Q: What does HSE12s give for the (101) tetragonal YNbO4 surface [I4_1/a] (9.3 Å thick layer) (remark: doubtful: the cells may differ in a second way, such as a distortion that only some of them made, so their differences needn't come from the stated change)?
A: The calculated minimum direct band gap is 5.497 eV.
Experimentally, bulk YNbO4 (monoclinic fergusonite, C2/c) has a band gap of 4.55 eV (powder, UV-vis diffuse reflectance).

Task: estimate the HSEsol result for the (100) surface of α-V2O5 [Pmmn] (3.5 Å film).
Answer: calculated minimum direct band gap 4.138 eV
When bulk V2O5 (Pmmn) is measured, the smallest direct gap is 2.3 eV (powder, diffuse reflectance).

Q: What does HSE06 give for the (11-20) surface of Li4BaBi2 [R-3m] (12.1 Å film)?
A: The calculated minimum direct band gap is 1.107 eV.

Task: estimate the LDA result for the (100) Y3Sc2InN6 surface [C2/m] (15.0 Å thick layer).
Answer: calculated minimum direct band gap 0.222 eV